Computed values

tetragonal FeTe | r2SCAN+D4 | mean atomic volume: 26 Å^3/atom [measured: FeTe (P63/mmc): volume = 17.67 Å³/atom (diffraction)]
rhombohedral YFe₃ in R-3m | LAK | mean atomic volume: 17 Å^3/atom
tetragonal ScAu₂ in I4/mmm | r2SCAN | mean atomic volume: 18 Å^3/atom
monoclinic K₃CdB₅O₁₀ in P2₁/c | MS2 | mean atomic volume: 14 Å^3/atom [measured: volume = 13.75 Å³/atom (296 K, diffraction)]
orthorhombic BaV₂O₅(SeO₃) in Pnma | PBE | mean atomic volume: 15 Å^3/atom [measured: volume = 14.02 Å³/atom (296 K, diffraction)]
chiolite (Na₅Al₃F₁₄) | BEEF-vdW | mean atomic volume: 12 Å^3/atom [measured: volume = 11.63 Å³/atom (diffraction)]
orthorhombic RhGe in Pnma | MACE-MPA-0 (a learned potential that was trained on PBE), at its own relaxed structure and not DFT's | mean atomic volume: 15 Å^3/atom [measured: volume = 15.01 Å³/atom (diffraction)]
orthorhombic Ba₃Tb₂P₄S₁₆ in Pbcn | revPBE | mean atomic volume: 27 Å^3/atom [measured: volume = 24.74 Å³/atom (293 K, diffraction)]
YbAgGe in P-62m | r2SCAN+D3 | mean atomic volume: 20 Å^3/atom [measured: volume = 19.81 Å³/atom (diffraction)]
defect chalcopyrite ZnGa2S4 in I-4 | PBE0 | mean atomic volume: 21 Å^3/atom
CuSiO₃·H₂O dioptase | vdW-DF-cx | mean atomic volume: 10 Å^3/atom [measured: volume = 9.99 Å³/atom (diffraction)]
cubic LuN in Fm-3m | MS2 | mean atomic volume: 13 Å^3/atom [measured: volume = 13.53 Å³/atom (diffraction)]